{"compound": "Cs2MnCl6", "space_group": "Fm-3m", "method": "GGA-PBEsol", "atomic volume [Å3/atom]": 29}
{"compound": "(100)-oriented AgCuTl2Cl6 surface", "space_group": "I4/mmm", "system": "t_film = 13.7 Å", "method": "r²SCAN", "average DOS within approximately ±0.2 eV of the Fermi level [states/eV per atom]": 0.218}
{"compound": "MgV2O6", "space_group": "C2/c", "measured": "MgV2O6 (C2/m): volume 11.28 Å³/atom (diffraction)", "method": "HSE", "atomic volume [Å3/atom]": 14}
{"compound": "InGa2Al3SbP5", "space_group": "R3", "method": "r²SCAN", "mass density [g/cm³]": 3.758, "mean nearest-neighbour distance [Å]": 2.403, "a [Å]": 6.896, "c-axis lattice parameter [Å]": 19.70, "average distance between Sb and its 4 nearest neighbours [Å]": 2.609, "average distance between P and its 4 nearest neighbours [Å]": 2.418}
{"compound": "CsTiSeS2", "space_group": "P-1", "method": "GGA-PBEsol", "remark": "without LO-TO splitting", "top zone-centre optical mode [1/cm]": 424}
{"compound": "V3Cr4", "space_group": "R3m", "method": "HSE", "remark": "doubtful: it includes the strain energy of another functional's geometry", "formation energy [eV/atom]": 0.5}
{"compound": "RbCl2", "space_group": "I4/mmm", "system": "Ar_i (q = 0), 30-atom simulation cell", "method": "GGA-PBEsol", "calculated largest Eg near the Fermi energy [eV]": 2.595, "calculated E_gap (HOMO-LUMO) [eV]": 2.595}
{"compound": "(11-20)-oriented Sc2InS surface", "space_group": "R-3m", "system": "t_film = 5.3 Å", "method": "r²SCAN", "E_surf [J/m^2]": 1.2}
{"compound": "(10-10)-oriented La3RhIn3Sn2 surface", "space_group": "P-62m", "system": "t_film = 19.9 Å", "method": "r²SCAN", "average DOS within approximately ±0.2 eV of the Fermi level [states/eV per atom]": 0.452}
{"compound": "W3Mo2S7Se3", "space_group": "Cm", "system": "ultrathin sheet, 1L nanosheet", "method": "PET-OMat-S (machine-learned potential)", "remark": "doubtful: it includes the strain energy of another functional's geometry", "formation energy [eV/atom]": -0.8}
{"compound": "Nb2MoSe2Te4", "space_group": "P3m1", "system": "Bi substituting for Te (site 3 of 4), 1 in 16", "method": "r2SCAN+rVV10", "remark": "doubtful: the cells may differ in a second way, such as a distortion that only some of them made, so their differences needn't come from the stated change", "average DOS within approximately ±0.4 eV of the Fermi level [states/eV per atom]": 0.570}
{"compound": "BaAuGe", "space_group": "P-6m2", "system": "(11-20) surface, 8.9 Å film", "method": "LDA", "average DOS within approximately ±0.2 eV of the Fermi level [states/eV per atom]": 0.982}
{"compound": "Cd3Hg2S2Te3", "space_group": "R3m", "method": "r²SCAN", "calculated bandgap [eV]": 0.0}
{"compound": "TaVO5", "space_group": "Pnma", "system": "As_O (site 1 of 4), 1 out of 20", "method": "GGA-PBEsol", "remark": "doubtful", "net μ_spin per cell [Bohr magnetons]": 0.500, "largest single-site spin moment (m_max) [Bohr magnetons]": 0.202}
{"compound": "LiAg3Bi4Zr2O8Se4", "space_group": "C222", "method": "r²SCAN", "mass density [g/cm³]": 8.257, "mean nearest-neighbour distance [Å]": 2.430, "a [Å]": 5.409, "b-axis length [Å]": 24.65, "c-axis lattice parameter [Å]": 5.409, "average distance between Li and its 8 nearest neighbours [Å]": 2.685}
{"compound": "YScCu2", "space_group": "P4/mmm", "system": "(110) surface, 4.7 Å film", "method": "HISS", "work function Φ [eV]": 3.4}
{"compound": "Cs2S", "space_group": "Pnma", "system": "(001) surface, 15.4 Å film", "method": "HSE", "IP [eV]": 3.1}
{"compound": "(11-20)-oriented BaIrIn2 surface", "space_group": "R3m", "system": "t_film = 9.3 Å", "method": "r²SCAN", "mean nearest-neighbour distance [Å]": 2.815, "separation of the film's two opposite outermost atomic planes [Å]": 7.708, "shortest nearest-neighbor distance [Å]": 2.657}
{"compound": "Sr2Pd3InSn4", "space_group": "P-4m2", "method": "r²SCAN", "a [Å]": 4.549, "c-axis lattice parameter [Å]": 11.69}
{"compound": "NbMo3S4Se4", "space_group": "Cm", "system": "ultrathin sheet, 1L nanosheet", "method": "BEEF-vdW", "remark": "doubtful: it includes the strain energy of another functional's geometry", "formation energy [eV/atom]": -0.8}
{"compound": "InSnSb", "space_group": "P3m1", "system": "Mg_In, 1 out of 9", "method": "GGA-PBEsol", "remark": "doubtful", "substitutional energy [eV]": -0.3}
{"compound": "(100)-oriented SrScPd2Al surface", "space_group": "I-4m2", "system": "t_film = 8.5 Å", "method": "MACE-MPA-0 (machine-learned potential)", "E_surf [J/m^2]": 0.9}
{"compound": "IrNi5", "space_group": "P-62m", "method": "GGA-PBEsol", "transverse acoustic velocity vT in polycrystalline form [km/s]": 2.771, "Debye temperature from elastic wave velocities [K]": 414.5}
{"compound": "(010)-oriented Pb4S3Se surface", "space_group": "P2_1/m", "system": "t_film = 4.2 Å", "method": "MACE-MPA-0 (machine-learned potential)", "E_surf [J/m^2]": 0.2}